- Mn5F16 (P-1): r2SCAN+U ΔEf -2.63 eV/atom
- AgHgSbSe4 (I-4): r2SCAN+rVV10 B0 35 GPa
- Gd2BiO3Cl3 (Pmmn): GGA-PBE average volume per atom 21.8 Å³ per atom
- Tl2AlF5 (P4/mmm): r2SCAN+rVV10 average volume per atom 17.7 Å³ per atom [experiment: Tl2AlF5 (Cmcm): volume 19.32 Å³/atom (diffraction)]
- Y4Cu4O9 (R3m): r²SCAN (remark: the magnetic order is undecided) magnetization M 0.12 μB per atom
- PtAl (I4/m): r²SCAN magnetization M 0.00 μB per atom
- Si3B18As8S (P321): r2SCAN+rVV10 ΔEf -0.15 eV/atom
- ThCr2Si2-type SrRh2As2: r²SCAN average volume per atom 19.9 Å³ per atom
- Ta2Co (I4/mcm): r²SCAN magnetization M 0.00 μB per atom
- VO (vanadium monoxide) (P6_3/mmc): r2SCAN+U+rVV10 average volume per atom 9.9 Å³ per atom [experiment: VO (Fm-3m): volume 8.57 Å³/atom (diffraction)]
- SrNiF6 (R-3m): r2SCAN+U crystal density 4.48 g/cm³, energy above the convex hull of competing phases -94 meV per atom
- LaMnCoGe2 (I-4m2): r²SCAN calculated Eg 0.00 eV
- BaMoO3 (Fm-3m): r2SCAN+U average volume per atom 13.7 Å³ per atom
- CsHgScF6 (Pmmm): r2SCAN+rVV10 crystal density 4.75 g/cm³, energy above the convex hull of competing phases 116 meV per atom, cohesive energy per atom 4.30 eV/atom
- Li2C2O4 (lithium oxalate) (P-1), gap: HSE06, wavelength: 589, thickness: 500: an independent-particle absorption spectrum (r2SCAN, shifted to HSE06's gap) calculated absorption onset relative to the band gap 0.36 eV, polarization anisotropy of the absorption onset 0.06 eV, linear absorption coefficient at a wavelength of 589 nm 0.00 per μm, photovoltaic efficiency limit for an absorber thickness of 500 nm 0.0 %, index of refraction at 589 nm 1.63, Δn(589 nm) 0.361
- CuTe2Br (P2_1/c): r2SCAN+rVV10 energy above the convex hull of competing phases -40 meV per atom
- TlBiKrO2 (Cmcm): r2SCAN+rVV10 magnetization M 0.00 μB per atom
- CrSeO4 (Pm): HSE calculated Eg^dir 2.66 eV
- Cs2SiIF5 (P-6): a learned potential, harmonic, on a structure that the potential relaxed and DFT didn't MLIP-predicted lowest ω_opt(Γ) (< 0 if imaginary) 46 cm^-1, highest Γ-point phonon frequency without LO-TO splitting (machine-learning potential) 892 cm^-1, lowest cell-doubling zone-boundary phonon frequency (MLIP, imaginary modes shown as negative) 23 cm^-1, largest imaginary phonon frequency from a machine-learning potential (given as negative, 0 if none) 0 cm^-1, phonon ω_max (MLIP) 937 cm^-1, MLIP-predicted mean phonon wavenumber 275 cm^-1
- Cs5Al2F11 (P4mm): r²SCAN average volume per atom 19.3 Å³ per atom
- CaN2 (calcium diazenide) (I4/mmm): r2SCANh ΔEf -0.62 eV/atom
- Na5InS4 (I-42d): r²SCAN average volume per atom 26.7 Å³ per atom
- PdS2 (palladium disulfide) (C2/m): r2SCAN+rVV10 ΔEf -0.29 eV/atom [experiment: PdS2 (Pbca): formation enthalpy -81.2 kJ/mol (298 K)]
- monoclinic lanthanum cobalt manganite: GGA-PBE magnetization M 0.60 μB per atom [experiment: saturation moment per atom 0.568 μB (powder, 5 K, vibrating-sample magnetometry at 5 T)]
- Cs2PaUO6 (Fm-3m): r2SCAN+U crystal density 8.05 g/cm³, energy above the convex hull of competing phases 0 meV per atom
- Zr3Ta5V16 (P3m1), spin polarization neglected: r²SCAN ΔEf -0.05 eV/atom
- Ba2La2Cu4O9 (P4mm): r²SCAN average volume per atom 14.3 Å³ per atom
- KMg4As3 (P4/mmm): r2SCAN+rVV10 magnetization M 0.00 μB per atom
- TlAuI2 (I4/mcm): r2SCAN+rVV10 magnetization M 0.00 μB per atom
- Mg3Au (P4_2/mnm): r²SCAN crystal density 5.03 g/cm³, energy above the convex hull of competing phases 87 meV per atom, cohesive energy per atom 2.49 eV/atom, DOS at the Fermi level 0.31 per eV per atom
- Ti3TaC4 (C2/m): r²SCAN average volume per atom 10.4 Å³ per atom
- PaIr3 (Pm-3m): r²SCAN magnetization M 0.00 μB per atom